1. ordered Sn<sub>0.75</sub>Ge<sub>0.25</sub>O<sub>2</sub> (Immm), S<sub>i</sub>: the study of a defect (r2SCAN, against HSE06's band edges, with one trapped carrier's self-interaction removed) E<sub>f</sub>(defect) at E<sub>F</sub> = (E<sub>V</sub> + E<sub>C</sub>)/2 for the most favorable chemical potentials 1.92 eV, formation energy of the interstitial with the Fermi level at midgap, referenced to the pure element 1.92 eV
2. Li<sub>2</sub>MnBr<sub>6</sub> (R-3): r2SCAN+rVV10 bulk modulus B 19 GPa
3. GdPd<sub>3</sub>(111) surface (Pm-3m): r²SCAN E<sub>vac</sub> − E<sub>F</sub> 3.96 eV
4. NiZr<sub>2</sub>Te<sub>4</sub> (P-3m1): r2SCAN+rVV10 density 7.03 g/cm³, decomposition energy ΔE<sub>d</sub> (compound minus competing phases) 138 meV/atom, cohesive energy per atom 4.62 eV per atom, DOS at the Fermi level 0.25 per eV per atom
5. rock-salt MgS (Fm-3m), As<sub>S</sub>: r2SCAN, against HSE06's band edges donor ionization energy ΔE<sub>D</sub> from the conduction band edge 2.84 eV, acceptor ionisation energy (E<sub>A</sub> − E<sub>V</sub>) 1.47 eV, energy separation between the deepest defect level and the nearest band edge 1.47 eV
6. Ca3ZrSi2O9 (P21/c): a hybrid's calculation of manganese's light (HSE06 ΔSCF on r2SCAN+U's structure, scaled to measurement) Mn²⁺ emission energy 2.168 eV
7. AsSeS (C2/m): HSE06 calculated band gap 0.87 eV
8. DyRhSi (Pnma): HSE06 (remark: 4f levels left out) calculated band gap 0.00 eV
9. Sm<sub>16</sub>Zn<sub>7</sub>GaSb<sub>32</sub> (I-42m): r2SCAN+rVV10 bulk modulus B 66 GPa
10. SnTa3S6 (P63/mcm): r²SCAN Wulff shape elongation 1, equilibrium morphology flatness 5.578, fraction of the Wulff shape covered by the predominant {hkl} family 70 %, Wulff-averaged surface energy 0.40 J/m²
11. GdNi4B (P6/mmm): r²SCAN volume per atom 12.3 Å³ per atom
12. Ba24Hf5WO36 (P-3): HSE06 calculated band gap 1.38 eV
13. Bi16O16(CO3)(SO3)7 (P1): HSE06 calculated band gap 3.63 eV
14. ScZr<sub>2</sub>Sb(010) surface (Cmcm): r2SCAN+rVV10 E<sub>vac</sub> − E<sub>F</sub> 2.89 eV
15. Sr<sub>2</sub>CoTeO<sub>6</sub> (P2<sub>1</sub>/c): r²SCAN maximum magnetic moment on an individual atom 2.54 μB, μ<sub>0M</sub> 0.00 T, energy change from FM to the most stable non-FM ordering -26 meV per magnetic atom; vs expt.: ordered moment = 2.15 μB (for Co, at 2.9 K, by neutron diffraction, on a powder)
16. Sc<sub>4</sub>SbS<sub>3</sub> (P6<sub>3</sub>/mmc): r2SCAN+rVV10 Wulff shape elongation 1.12, equilibrium morphology flatness 1, Wulff-averaged surface energy 1.099 J/m², 5 nm particle formation energy -1.708 eV per atom, sphericity (Wulff construction) 0.95
17. Y3Rh2Si3 (Cmcm): r²SCAN density 6.04 g/cm³, decomposition energy ΔE<sub>d</sub> (compound minus competing phases) 5 meV/atom, cohesive energy per atom 5.71 eV per atom, DOS at the Fermi level 0.47 per eV per atom
18. Ti<sub>2</sub>B (R-3m): r²SCAN formation energy -0.31 eV per atom
19. BiInO<sub>4</sub> (Cmmm): HSE06 calculated band gap 0.80 eV
20. Ba<sub>5</sub>Nb<sub>2</sub>O<sub>10</sub> (Cmc2<sub>1</sub>): r²SCAN formation energy -3.09 eV per atom
21. Na<sub>2</sub>HgSnS<sub>4</sub> (I-4): r2SCAN+rVV10 modulus of rigidity 7 GPa, Young's modulus of elasticity 18 GPa
22. Ag3InGa2Se6 (I-4): r2SCAN+rVV10 energy cost of the most favourable interchange of two atoms of different species 0.01 eV
23. ZrZnGa<sub>2</sub> (P4/mmm): r²SCAN density 7.44 g/cm³, decomposition energy ΔE<sub>d</sub> (compound minus competing phases) -12 meV/atom, cohesive energy per atom 3.74 eV per atom, DOS at the Fermi level 0.22 per eV per atom
24. ordered AgInTe<sub>0.5</sub>S<sub>1.5</sub> (C2): r2SCAN+rVV10 magnetic moment per atom 0.00 μ_B/atom